1. Cr3NiRh6 (P21/m): r2SCAN meta-GGA mean Bader charge (Cr) 0.90 e, mean Bader charge (Ni) 0.07 e, mean Bader charge (Rh) -0.46 e
2. Ti₂Fe₃Si (P6₃/mmc): r2SCAN meta-GGA states at the Fermi level per eV per atom of its element (Ti 3d) 0.47, states at the Fermi level per eV per atom of its element (Fe 3d) 0.25, states at the Fermi level per eV per atom of its element (Si 3p) 0.15
3. EuAmO₄ (R3̄m): r2SCAN meta-GGA computed whole band gap of the insulating spin 3.64 eV
4. niobium(IV) oxide (I4₁/a): GW (G₀W₀@r2SCAN) computed least direct gap 1.23 eV, quasiparticle weight at valence top 0.69, quasiparticle weight at conduction bottom 0.72, computed band gap with spin-orbit coupling 0.99 eV, computed least direct gap with spin-orbit coupling 1.23 eV; vs observed: NbO2 (distorted rutile (tetragonal), I41/a): band gap 0.76 eV (film, 300 K, spectroscopic ellipsometry and absorption spectroscopy)